First-principles data

When ZrSi7C8 (space group P3m1) is calculated with PET-OMAD-S (machine-learned potential) (remark: without LO-TO splitting), the maximum zone-center phonon frequency (no LO-TO splitting) is 898 cm-1.

We ran PBE on wurtzite CdO ((11-20) in-plane biaxial strain of +3%, no out-of-plane cell relaxation) and found that its lowest zone-centre optic mode frequency (negative when imaginary) is 51.93 cm-1.

When Si3C2Ge (space group P3m1) is calculated with PET-OMat-S (machine-learned potential), the lowest zone-centre optic mode frequency (negative when imaginary) is 124.7 cm-1.

We ran MACE-MPA-0 (machine-learned potential) on rhombohedral LaAlO3 (space group R-3c) (+1.5% uniaxial strain along [11-20]) and found that its E_strain is 2.006 meV/atom and its uniaxial tensile stress (negative in compression) is 4.039 GPa.

We ran PBEsol on Ta2Al3 (space group P4/m) and found that its mean atomic volume is 16.1 Å³ per atom.

When δ-WC is calculated with TPSS, the electronic density of states near the Fermi level (within about 0.2 eV) is 0.142 states/eV per atom.

We ran PBEsol on karrooite (MgTi2O5) (space group Cmcm) (at 6 GPa) and found that its mean atomic volume is 10.9 Å³ per atom. In experiments on MgTi2O5 (Cmcm) at ambient pressure, the volume is 11.37 Å³/atom (diffraction).

When ordered SnS1.5Se0.5 (space group P3m1) (biaxial ε∥ = +3%, (11-20) plane) is calculated with PBE0@PBE, the calculated minimum direct energy gap is 2.418 eV.

When AuAg3O2 (space group R-3m) (at 7.5 GPa) is calculated with PBEsol, the cell parameter a is 5.840 Å, the length of lattice vector c is 9.464 Å, the calculated density is 9.849 g cm⁻³, the mean nearest-neighbour (NN) spacing is 2.015 Å and the average Au-site bond length (2 nearest neighbors) is 1.971 Å.

We ran rSCAN on Te (space group Pm-3m) and found that its calculated Eg is 0.00 eV. Measurements on Te (trigonal) find a band gap of 0.33 eV (thermal gap).

We ran PBE on an isolated sheet of ordered MoS0.5Se1.5 (in-plane uniaxial ε = -1%, ⊥ shortest lattice translation) (remark: doubtful) and found that its ionisation energy is 5.32 eV.

We ran CHGNet 0.3.0 (machine-learned potential) on ordered Ge0.5Si0.5O2 (space group I-4) (biaxial ε∥ = -1%, (001) plane) and found that its E_strain is 0.382 meV/atom and its avg. in-plane stress (+ = tension) is -0.375 GPa.

We ran SevenNet-0 (machine-learned potential) on AgDyO2 (space group I4_1/amd) and found that its enthalpy of formation is -2.21 eV/atom.

We ran SevenNet-l3i5 (machine-learned potential) on HfRe2 (space group P6_3/mmc) and found that its lowest zone-centre optic mode frequency (negative when imaginary) is 57.24 cm-1.

When Au2PbP2 (space group Cmcm) (biaxial ε∥ = -0.75%, (010) plane) is calculated with PBE, the longest P–X distance (X = first-shell neighbor) is 2.374 Å and the relative change in the (010) interplanar spacing is 0.382 %.

When CoAl3 (space group Pm-3m) is calculated with SCAN, the electronic density of states near the Fermi level (within about 0.2 eV) is 0.339 states/eV per atom and the Fermi velocity averaged over the Fermi surface is 5.968 10⁵ m/s.

We ran r2SCAN on HfNb5CN5 (space group P3m1) (at 4 GPa) and found that its mean atomic volume is 10.8 Å³ per atom.

We ran PBE on TiVO4 (space group I-4m2) and found that its electronic density of states near the Fermi level (within about 0.2 eV) is 0.500 states/eV per atom, its near-EF spin polarization is 94.13 % and its maximum spin magnetic moment on a single atom is 0.954 μB.

When ordered Sn0.125Ge0.125Si0.75 (space group Pm) is calculated with BLYP, the calculated minimum direct energy gap is 0.474 eV.

We ran LDA on GaAlNP (space group P3m1) (biaxial ε∥ = +2%, (0001) plane) and found that its mean atomic volume is 15.2 Å³ per atom.

We ran PBEsol on La2MnHfO6 (space group P4/mmm) (at a pressure of 3 GPa) and found that its net spin moment is 0.26 μ_B/atom.

When HfTiAg (space group I4mm) (biaxial ε∥ = -1%, (100) plane) is calculated with PBEsol, the mean atomic volume is 18.0 Å³ per atom.

When akimotoite (MgSiO3) (space group R-3) is calculated with BLYP, the lowest zone-centre optic mode frequency (negative when imaginary) is 260.0 cm-1.

We ran PBE on LaTaO4 (space group Cmc2_1) and found that its calculated minimum direct energy gap is 3.682 eV.

When zinc-blende GaP (space group F-43m) is calculated with PW91, the hole conductivity effective mass (directional harmonic mean) is 0.189 m0. Measurements on GaP (F-43m) find a hole mass of 0.67 m_e (sphalerite).

When ZrGeO4 (space group P21/m) is calculated with rigid-ion Morse (force field) (remark: doubtful: it relaxed to a cell whose proportions differ from the given one's by over 8%), the lowest zone-centre optic mode frequency (negative when imaginary) is 69.89 cm-1.

We ran revTPSS on CoPtSi4 (space group P4/mmm) and found that its electronic density of states near the Fermi level (within about 0.2 eV) is 0.205 states/eV per atom.

When ZrCr2MoN4 (space group P-3m1) (P3m1 order with 25% unlike pairs) is calculated with LDA, the electronic density of states near the Fermi level (within about 0.4 eV) is 0.611 states/eV per atom and the energy measured from that of the P3m1 ordering with an unlike-pair fraction of 12% is 15.50 meV/atom.

We ran LDA on Ag2NiSn (space group Pm) and found that its electronic density of states near the Fermi level (within about 0.2 eV) is 0.411 states/eV per atom.

We ran PBE on Sr2SbVO6 (space group Pm) (under uniaxial strain of +1% in the [100] direction) (remark: doubtful: the k-mesh, or the interpolation on it, may be too coarse) and found that its net spin moment is 0.07 μ_B/atom.

When Ta4GeC3 (space group P-43m) is calculated with vdW-DF-cx (remark: doubtful: it includes the strain energy of another functional's geometry), the enthalpy of formation is 0.16 eV/atom.

We ran PBEsol on SnSi5C6 (space group P3m1) (-1.5% uniaxial strain along [0001]) and found that its mean atomic volume is 11.1 Å³ per atom.